Calculated properties

With PBEsol, we obtain for CdHgTe2 (P3m1) a lowest optical phonon frequency at Γ (imaginary shown as negative) of 22.24 cm-1.

Calculations on PtCdSb3 (I4mm) with rVV10 yield a lattice parameter along the a axis of 3.894 Å, a unit-cell parameter c of 17.16 Å, a volumetric mass density of 8.585 g cm⁻³ and a mean nearest-neighbour (NN) spacing of 2.859 Å.

Calculations on GaAl5P3As3 (P3m1) (+2% (0001) biaxial strain) with PBEsol+D3(BJ) yield an electron effective mass m* of 0.34 m₀.

With PBEsol, we obtain for TiO2(B) (C2/m) (+1.5% biaxial strain in the (100) plane) a lattice parameter along the a axis of 12.04 Å, a cell length b of 3.790 Å, a unit-cell parameter c of 6.635 Å, a volumetric mass density of 3.678 g cm⁻³, a mean nearest-neighbour (NN) spacing of 1.861 Å and a minimum distance from Ti to its nearest neighbors of 1.774 Å. Experiment gives TiO2 (C2/m) a = 12.179, b = 3.741, c = 6.525 Å (powder, diffraction, on the paper's own axes). Experiment gives unstrained TiO2 (TiO2(B), monoclinic, C2/m) a density of 3.73 g/cm³.

Calculations on Nb4TaN5 (I4/mmm) with PBE yield a computed band gap Eg of 0.00 eV.

With MACE-MPA-0 (machine-learned potential), we obtain for PtZn2 (Fm-3m) an enthalpy of formation of -0.36 eV atom⁻¹.

Calculations on MgZnO2 (P3m1) (under biaxial strain of +3% in the (0001) plane, other dimensions fixed) with PBEsol yield a lowest optical phonon frequency at Γ (imaginary shown as negative) of 138.4 cm-1, an average ε∞ of 3.936 and a mean long-wavelength refractive index of 1.984.

Calculations on HfSn2GeO8 (P2/m) with PBE yield a hole effective mass (harmonic mean over directions) of 1.708 m₀.

With LDA, we obtain for CaBr2 (Pnnm) (on the lattice of CaCl2) an electron effective mass m* of 0.62 m₀.

With PBEsol, we obtain for MgGeN2 (P3m1) (sheared by +2.25% between the [1-100] and [0001] axes) an E_strained − E_unstrained of 1.040 meV atom⁻¹ and a shearing stress of 1.238 GPa.

With r²SCAN, we obtain for Mn2PI (R-3m) (keeping the Mn2PBr lattice) a magnetic moment of 1.51 μB per atom.

With GFN1-xTB (tight binding), we obtain for InAlP2 (P-4m2) (under uniaxial strain of +1% in the [110] direction, other dimensions fixed) a lowest optical phonon frequency at Γ (imaginary shown as negative) of 70.08 cm-1.